Computed values

1. (101)-oriented intermetallic Ta4Pt5Zn surface (P4/mmm), t_film = 8.3 Å: DFT (PBEsol) average DOS within approximately ±0.2 eV of the Fermi level 0.690 states/eV per atom
2. La6Cu3Zn10In2Ga9 (P2), distant pair: optPBE-vdW (remark: doubtful: the average over energy may be far from the value at the Fermi level itself, and can even change the other way) average DOS within approximately ±0.4 eV of the Fermi level 0.411 states/eV per atom
3. Ag4Hg3Sn2Se9 (silver mercury tin selenide) (P1), gold-for-mercury substitution (site 1 of 3), on 1 of 6 sublattice sites: vdW-DF-C09 (remark: doubtful: it includes the strain energy of another functional's geometry) substitution energy 1.39 eV
4. β-lithium orthotantalate, sulfur-for-oxygen substitution (site 4 of 4), on 1 of 16 sublattice sites: B1WC theoretical widest band gap in the vicinity of the Fermi level 4.269 eV, theoretical energy of the lowest unoccupied state relative to the highest occupied state 4.269 eV; vs experiment: undoped Li3TaO4 (C2/c): smallest direct gap = 4.85 eV (diffuse reflectance)
5. intermetallic MoIrCo2 (P4/mmm): r2SCAN+rVV10 average DOS within approximately ±0.4 eV of the Fermi level 0.770 states/eV per atom, electron spin polarization in an energy window around E_F 9.18 %, maximum local spin moment 0.896 Bohr magnetons
6. Fe5Sb2As2 (Imm2): DFT (PBEsol) atomic volume 14.6 Å3/atom
7. intermetallic PtNi2Cu3 (Cm), neutral platinum antisite on the copper site (site 3 of 3), simulation box of 36 atoms: DFT (PBEsol) average outward movement of the atoms coordinating the defect site 0.031 Å, maximum change in position of a host atom 0.063 Å
8. ZrTa3C4 (zirconium tantalum carbide) (C2/m), tungsten-for-tantalum substitution (site 1 of 2), 8.33% W doping: AM05 average DOS within approximately ±0.4 eV of the Fermi level 0.306 states/eV per atom
9. Ti2Au2C (R-3m), (11-20) surface, 10.6 Å film: DFT (PBEsol) average DOS within approximately ±0.2 eV of the Fermi level 0.645 states/eV per atom
10. (101)-oriented intermetallic Cr2Rh3Zn surface (P4/mmm), t_film = 8.5 Å: HSE12s total magnetic moment per atom 1.17 Bohr magnetons per atom
11. (0001)-oriented intermetallic BaPb3 surface (R-3m), t_film = 5.7 Å: r2SCAN meta-GGA mean nearest-neighbour distance 3.331 Å, extent of the slab's atomic coordinates along the surface normal 3.324 Å, minimum nearest-neighbour distance 3.198 Å
12. BiTaO4 (bismuth tantalate) (P-1), ruthenium-for-bismuth substitution (site 2 of 2), on 1 of 4 sublattice sites: TASK net magnetic moment of the simulation cell (spin only) 3 Bohr magnetons, maximum local spin moment 2.397 Bohr magnetons
13. CoGaGe (cobalt gallium germanide) (F-43m): DFT (PBEsol) ΔE_f -0.21 eV/atom
14. Al6P3AsSb2 (P3m1), neutral antimony antisite on the arsenic site, 48-atom supercell, referenced to the pure elements: TPSS (remark: doubtful: it includes the strain energy of another functional's geometry) E_form 1.04 eV
15. AuAlSe2 (gold aluminum selenide) (C2/m): DFT (PBEsol) bulk modulus K 67 GPa
16. (10-10)-oriented intermetallic HfIrIn surface (P-62m), t_film = 8.8 Å: vdW-DF3-opt1 average DOS within approximately ±0.2 eV of the Fermi level 0.641 states/eV per atom
17. BaPbHf2O6 (barium lead hafnium oxide) (Amm2), neutral oxygen vacancy (4-fold site), simulation box of 40 atoms: HSE06 hybrid DFT theoretical widest band gap in the vicinity of the Fermi level 2.298 eV, theoretical energy of the lowest unoccupied state relative to the highest occupied state 2.298 eV
18. LiRuO3 (R3c), (11-20) surface, 5.0 Å film: MACE-MPA-0 (machine-learned potential) surface formation energy 0.90 J/m²
19. Ti5Al2C3 (titanium aluminum carbide) (R-3m), vanadium-for-aluminum substitution, on 1 of 8 sublattice sites: optPBE-vdW (remark: doubtful: it includes the strain energy of another functional's geometry) substitution energy 1.94 eV
20. Zn3GeSb4 (I-42m), neutral germanium antisite on the zinc site (site 1 of 2), simulation box of 32 atoms: DFT-LDA average DOS within approximately ±0.4 eV of the Fermi level 0.398 states/eV per atom
21. In2AlTe4 (I-42m), Bi substituting for In, 1 in 8: r2SCAN meta-GGA (remark: doubtful: it relaxed to a cell whose proportions differ from the given one's by over 8%) average DOS within approximately ±0.4 eV of the Fermi level 0.288 states/eV per atom
22. ZrNb2N (P4/nmm), (100) surface, 9.8 Å film: HISS average DOS within approximately ±0.2 eV of the Fermi level 0.510 states/eV per atom
23. Zn4S3Te (I-42m): SevenNet-l3i5 (machine-learned potential) modulus of rigidity (Hill average) 24.22 GPa, Young's modulus (Voigt–Reuss–Hill average) 64.29 GPa, C11 81.38 GPa, C12 51.71 GPa, C13 52.30 GPa, C33 82.96 GPa
24. CsKPdH4 (cesium potassium palladium hydride) (I-4m2), (100) slab, t_film = 6.1 Å: DFT (PBEsol) surface formation energy 0.13 J/m²
25. Cu4C4N4Se3S (R3m): DFT (PBEsol) theoretical energy gap 1.92 eV
26. Ca2HgBr6 (calcium mercury bromide) (C2/m), nanosheet, N = 2 layers: HSE06+D3(BJ) electron affinity 4.60 eV
27. (10-10)-oriented intermetallic ZrTi5 surface (P-62m), t_film = 4.4 Å: DFT (PBEsol) average DOS within approximately ±0.2 eV of the Fermi level 2.070 states/eV per atom
28. Ni7PdPt8 (C2/m), far pair: EAM (force field) pair binding energy (negative = bound) 0.000 eV
29. Pb2Sn2SSe3 (R-3m), neutral sulfur antisite on the selenium site (next to 3 Pb and 3 Sn), 32-atom supercell, referenced to the pure elements: HSE06 hybrid DFT (remark: doubtful: it includes the strain energy of another functional's geometry) E_form 0.15 eV
30. LaScNiP2 (P63mc), neutral La vacancy, 30-atom cell, from the pure elements: r2SCAN meta-GGA E_form 5.49 eV
31. CrAs2 (chromium diarsenide) (Pnn2), germanium-for-arsenic substitution, on 1 of 24 sublattice sites: HSE06 hybrid DFT (remark: doubtful: it includes the strain energy of another functional's geometry) substitution energy 0.86 eV
32. (0001)-oriented intermetallic RuIr2Co2 surface (R-3m), t_film = 10.5 Å: DFT (PBEsol) average DOS within approximately ±0.2 eV of the Fermi level 1.547 states/eV per atom, electron spin polarization in an energy window around E_F -7.31 %, maximum local spin moment 1.254 Bohr magnetons